At the PET-OMat-S (machine-learned potential) level, Al3 As2 Cu1 Se2 [P$\bar{4}$m2, #115] (remark: without LO-TO splitting) shows a highest optical phonon frequency at Γ of 386 cm⁻¹.
At the r²SCAN level, Ag3 Cu4 Hf4 Pd1 [Pmm2, #25] shows a density of states within about 0.4 eV of the Fermi energy of 0.417 states/eV per atom and a total-energy difference E − E(ordered I4mm) of -2.308 meV atom⁻¹.
At the PET-OMat-S (machine-learned potential) level, Cu1 Li7 [Pmmm, #47] (remark: doubtful: it relaxed to a cell whose proportions differ from the given one's by over 8%) shows a volume per atom of 17.5 A^3/atom.
According to r²SCAN+D3(BJ), C$_{28}$H$_{16}$S$_2$ [P2$_1$/c, #14] (at a pressure of 3 GPa) has a lowest optical-branch frequency at the BZ center (negative for an imaginary mode) of 29.16 cm⁻¹.
According to optB88-vdW, Pd1 Pt1 Si2 [P2$_1$/m, #11] (remark: without LO-TO splitting) has a highest optical phonon frequency at Γ of 379 cm⁻¹.
According to HSE06, Ag6 Au2 Mn1 [P$\bar{1}$, #2] (under uniaxial strain of +2% in the [100] direction, other dimensions fixed) has a density of states within about 0.2 eV of the Fermi energy of 0.255 states/eV per atom, a spin polarization near E$_F$ of -7.05 % and a maximum atom-resolved spin moment of 4.579 μB.
According to r²SCAN, Au1 P1 Ru1 [F$\bar{4}$3m, #216] has a volume per atom of 15.4 A^3/atom.
At the r²SCAN level, Al4 As3 Cd1 Sb1 Se1 [Pm, #6] (+2.25% biaxial strain parallel to (100)) shows a theoretical bandgap energy of 1.17 eV.
At the GGA-PBEsol level, LiSc4Ru2 [R-3m] shows a stiffness matrix element C33 of 120.3 GPa, a stiffness matrix element C44 of 36.92 GPa, a Hill-averaged Poisson ratio of 0.379, a longitudinal acoustic velocity (polycrystalline average) of 5.047 km s⁻¹, a polycrystalline transverse sound velocity of 2.229 km s⁻¹ and an elastic-constant Debye temperature T$_D$ of 283.9 K.
According to PET-OMat-S (machine-learned potential), Ti3TaCo4 [R-3m] has a lowest optical-branch frequency at the BZ center (negative for an imaginary mode) of 84.58 cm⁻¹.
At the LDA level, wurtzite AlP [P63mc] (-2.25% biaxial strain in the (0001) plane, other dimensions held) (remark: doubtful) shows an average electron effective mass of 0.37 m_0.
According to GGA-PBEsol, Cu1 O1 P1 Th1 [P4/nmm, #129] (+2% (110) biaxial strain, out-of-plane dimension fixed) has a R(589 nm) of 44.90 %, a RI at 589 nm of 4.470, an Im(ñ) at 589 nm of 1.590, a RI at 193 nm of 2.142 and an Im(ñ) at 193 nm of 2.192.
At the PBE0 level, Al1 Mg1 Te4 Tl1 [I$\bar{4}$, #82] shows a theoretical bandgap energy of 1.84 eV.
At the GGA-PBEsol level, As1 O1 Si1 V1 [Pmma, #51] shows a volume per atom of 13.4 A^3/atom.
At the HSE06+BSE level, wolframite-type InNbO$_4$ shows an E$_b$ (lowest direct exciton) of 0.550 eV, a spectral position of the lowest-energy bright exciton of 4.546 eV and a n(589 nm) with excitonic effects of 2.303.
At the r²SCAN level, Au5 Ir4 Ni1 [P4/mmm, #123] shows a theoretical bandgap energy of 0.00 eV.
At the MACE-MPA-0 (machine-learned potential) level, BiGa2AlN4 [Aem2] shows a bulk elastic modulus of 145 GPa.
According to r²SCAN+D3(BJ), C3H6NSb [C2/c] has a cell length a of 10.79 angstrom, a D$_{calc}$ of 2.302 g/cm³, a nearest-neighbor distance averaged over all atoms of 1.197 angstrom, an angle β between the conventional lattice vectors a and c of 108.9 °, a shortest H–neighbor distance in the first coordination shell of 1.086 angstrom and a maximum distance from H to its first-shell neighbors of 1.088 angstrom. As measured, it has a = 11.313, b = 6.175, c = 16.701 Å (single crystal, 173 K, single-crystal X-ray diffraction, on the paper's own axes).
According to HSE03, C5H5NO3S [P21/c] (at 1.5 GPa) has an average electron effective mass of 1.89 m_0.
At the r²SCAN level, Al1 C3 Hf4 [P6$_3$/mmc, #194] (-0.5% biaxial strain parallel to (11$\bar{2}$0)) shows a volume per atom of 14.4 A^3/atom.
At the GGA-PBEsol level, F5 K1 Zn2 [Immm, #71] shows a formation energy of -2.38 eV per atom.
According to r²SCAN+D3(BJ), C6Al2Cl10N2Se4 [P-1] has a D$_{calc}$ of 2.458 g/cm³, a nearest-neighbor distance averaged over all atoms of 1.787 angstrom, a cell length a of 7.056 angstrom, a unit cell dimension b of 7.292 angstrom, a c lattice constant of 11.79 angstrom and an average distance from the Se site to the atoms in its nearest-neighbour shell of 1.796 angstrom.
At the EAM (force field) level, Ta5W3 [P4/mmm] (-1.6% uniaxial strain along [001]) shows a volume per atom of 17.0 A^3/atom.
At the r²SCAN+D3(BJ) level, Nb1 S4 Sn1 [Pmmn, #59] shows a density of states within about 0.4 eV of the Fermi energy of 0.359 states/eV per atom.